## MgZnSe<sub>2</sub> (#166)
PET-MAD-S 1.6 (machine-learned potential) results
atomic volume: 19.7 Å³/atom

## InGaSeTe (Ima2)
PET-MAD-S 1.6 (machine-learned potential) results
atomic volume: 28.7 Å³/atom

## Ta<sub>2</sub>AsP (#44)
rev-vdW-DF2 results
atomic volume: 16.6 Å³/atom

## Mo<sub>4</sub>SSe<sub>7</sub> (#6)
PBE+D3(BJ) results
atomic volume: 19.4 Å³/atom

## Cs5Co2FeO6 (I-42d)
PBE+U results
atomic volume: 23.7 Å³/atom

## Ga<sub>3</sub>AlO<sub>6</sub> (#8), under an applied pressure of 6 GPa
DFT (PBEsol) results
atomic volume: 9.9 Å³/atom

## KLaCrO<sub>4</sub> (#67)
PBE+U results
atomic volume: 14.2 Å³/atom

## HfZr<sub>2</sub>TiN<sub>4</sub> (#74), ordered Imma structure with 62% unlike-atom pairs
PET-OMAD-S (machine-learned potential) results
atomic volume: 11.1 Å³/atom

## Cs<sub>3</sub>CoBr<sub>5</sub> (#140), +2% isotropic strain within the (001) plane
SevenNet-0 (machine-learned potential) results
atomic volume: 42.5 Å³/atom
lab value: unstrained Cs3CoBr5 (I4/mcm): volume 37.39 Å³/atom (diffraction)

## W<sub>3</sub>MoSe<sub>8</sub> (#25)
CHGNet 0.3.0+D3(BJ) (machine-learned potential) results
atomic volume: 20.0 Å³/atom

## La<sub>2</sub>TiMnO<sub>6</sub> (#123)
DFT (PBE) results
atomic volume: 12.1 Å³/atom

## spinel MgY<sub>2</sub>Se<sub>4</sub>
AM05 results
atomic volume: 27.7 Å³/atom